Calculated properties

Compound	Space group	Case	Method	Cell volume per atom [Å^3/atom]	experiment
cubic vanadium dioxide	Fm-3m	at 3 GPa	CHGNet 0.3.0 (machine-learned potential)	9	VO2 (P21/c) at ambient pressure: volume = 9.84 Å³/atom (diffraction)